Calculated properties

tetragonal NTi (I4/mmm, tetragonal), neutral N vacancy defect, under +0.75% of biaxial strain in the (001) plane, 54-atom cell, Ti-rich / PET-OMAD-S (machine-learned potential) / defect formation energy: -1.15 eV
PtNiAl2 (Pmn21), (100) surface, 6.2 Å film / PBE / work function: 4.68 eV
trigonal O₄SiTi (P321, trigonal), B dopant on a Si site, 1 in 6 / PBEsol / lattice constant a: 5.169 Å / lattice constant c: 9.201 Å / mean distance from the doped site to its 4 nearest neighbours: 1.456 Å / change in volume per atom: -5.392 %
Ga3Te2Se (C2/m), sheet, 1 layer / HSE06@PBE / computed band gap: 2.08 eV [measured: Ga3Te2Se (alloy, C2/m): band gap 1.78 eV (nanostructure, room-temperature photoluminescence)]
cubic F₃HgRb (Pm3̄m, cubic) / WC / volume: 18.8 Å³ per atom [measured: volume 17.86 Å³/atom (diffraction)]
monoclinic Be₂Na₂O₃(0 0 1) slab (P2₁/c, monoclinic), 12.3 Å film / PBEsol+D3(BJ) (remark: doubtful: it includes the strain energy of another functional's geometry) / surface energy: 1.37 J/m²
epsilon-FeSi / PBEsol / energy of formation: -0.64 eV per atom [measured: formation enthalpy -76.9 kJ/mol (298 K)]
rhombohedral LaSb₂Y (R3̄m, rhombohedral) / MACE-MPA-0 (machine-learned potential) (remark: without LO-TO splitting) / top optical phonon: 161 cm⁻¹
2H-AlCuO₂(112̄0) slab, 5.7 Å film / PBEsol / ionization potential: 4.77 eV
Cu2InGaO4 (Pmma) / HSE06 / computed widest gap near the Fermi level: 1.935 eV / computed gap between filled and empty levels: 1.935 eV
PdTe₂, slab model of the (101̄0) surface, about 10 Å thick / vdW-DF-cx / computed band gap: 0.00 eV
orthorhombic Br₂Cl₃Cs₃IRb₃ (Cmm2, orthorhombic), neutral Cl vacancy defect (next to 2 Br, 4 Cl, 4 Cs and 4 Rb), 36-atom cell, from the pure elements / RPBE (remark: doubtful: it includes the strain energy of another functional's geometry) / defect formation energy: 5.52 eV